InGa4Bi, (11-20)-oriented slab, ~7 Å thick, outermost Ga replaced by Sn
functional: PBEsol
average distance from each atom to its closest neighbor: 2.909 Å
thickness d from the bottommost to the topmost atom: 5.759 Å
nearest-neighbor distance between a substituted site and the rest of the film: 2.843 Å

Sc5Co2Au (Fmmm, orthorhombic), Li_Au defect, 1 out of 4
functional: HSE06
electronic density of states near the Fermi level (within about 0.4 eV): 0.709 states/eV per atom

LaPdGaAl (R3m, rhombohedral), Cd_Ga defect, 1 out of 8
functional: r2SCAN
lattice constant a: 4.289 Å
unit-cell edge length c: 16.55 Å
average bond length at the dopant site (6 nearest neighbors): 2.798 Å
change in average atomic volume: 1.017 %

Hf2Zr16Zn3N3 (P-1, triclinic), distant pair
functional: HSEsol
remark: doubtful: it includes the strain energy of another functional's geometry
energy of the pair relative to the two isolated defects: 0.002 eV

Ba2CdAsBi (Cmc21, orthorhombic), Ge_As defect, 1 out of 6
functional: r2SCAN
lattice constant a: 4.808 Å
length of lattice vector b: 17.72 Å
unit-cell edge length c: 8.569 Å
average bond length at the dopant site (2 nearest neighbors): 2.777 Å
change in average atomic volume: 0.232 %

B1 cadmium(II) selenide, Ge_Se defect, 1 out of 16
functional: TM
remark: doubtful: the average over energy may be far from the value at the Fermi level itself, and can even change the other way
electronic density of states near the Fermi level (within about 0.4 eV): 0.278 states/eV per atom

cubic zinc dioxide
functional: DD-r2SCANH
calculated largest Eg near the Fermi energy: 5.842 eV
calculated ε(lowest unoccupied) − ε(highest occupied): 5.842 eV
expt.: ZnO2 (Pa-3): band gap = 4.6 eV (nanostructure, optical absorption)

LiCdTi2Al2Ga2 (Fmm2, orthorhombic)
functional: r2SCAN
cell volume per atom: 16.0 Å^3/atom

CaTl3(111) slab (Pm-3m, cubic), 5.5 Å thick layer
functional: r2SCAN
remark: doubtful
work function φ: 3.66 eV

Ti3Nb2W2N7 (P3m1, trigonal), Hf_W defect (site 2 of 2), doped with 25% hafnium
functional: HSE06
electronic density of states near the Fermi level (within about 0.4 eV): 0.332 states/eV per atom

Ba2CaB2Se5S (P1, triclinic)
functional: PET-OMAD-S (machine-learned potential)
cell volume per atom: 26.0 Å^3/atom

sodium yttrium diphosphate (P21, monoclinic), Ca_Na defect, 1 out of 4
functional: PBEsol
calculated largest Eg near the Fermi energy: 5.252 eV
calculated ε(lowest unoccupied) − ε(highest occupied): 0.000 eV

beta-Nb2C (P-31m), Rh substituting for Nb, 1 in 18
functional: r2SCAN+SOC
electronic density of states near the Fermi level (within about 0.4 eV): 0.425 states/eV per atom

PbCO2Cl (C2/m), P substituting for C, 1 in 8
functional: HSE06
remark: doubtful: the cell's symmetry or starting geometry may have kept it from a lower structure
calculated largest Eg near the Fermi energy: 2.309 eV
calculated ε(lowest unoccupied) − ε(highest occupied): 1.781 eV
maximum local spin moment: 0.089 μB

FeSi-type cobalt monosilicide, Au_Si defect, 1 out of 16
functional: r2SCAN
remark: doubtful: the moment doesn't fit the electron count, so bands are partly filled on this k-mesh
total spin magnetic moment of the cell: 4.029 μB
maximum local spin moment: 0.545 μB

Ni6Ga8Al(10-11) slab (R-3, rhombohedral), 11.1 Å thick layer
functional: HISS
calculated Eg: 0.00 eV